2H-lead iodide, ε_biax = -1.2% in the (0001) plane; PBE+D3(BJ); minimum optical phonon frequency ω_min at the Γ point (imaginary modes negative) 63.53 1/cm; ⟨ε_∞⟩ 6.319; isotropically averaged refractive index n(λ → ∞) 2.514; vs experiment: unstrained PbI2 (P-3m1): electronic permittivity 5.9 (along c, infrared reflectivity), refractive index 2.7
NiAgAl3 (P3m1), +3.6% biaxial strain in the (0001) plane; PET-OMAD-S (machine-learned potential); V/N 16.2 Å³/atom
RuCo3Si4 (R3); TPSS; net magnetization 0.13 μB per atom
wurtzite InN (P63mc); PET-OMAD-S (machine-learned potential); G_VRH 48.49 GPa; VRH Young's modulus 129.3 GPa; C11 198.3 GPa; C12 102.5 GPa; C13 86.64 GPa; C33 214.1 GPa; vs experiment: C12 104 GPa (wurtzite, 300 K); InN (P63mc): C11 225 GPa (film, grazing-incidence inelastic x-ray scattering), C13 108 GPa (film, grazing-incidence inelastic x-ray scattering), C33 265 GPa (film, grazing-incidence inelastic x-ray scattering)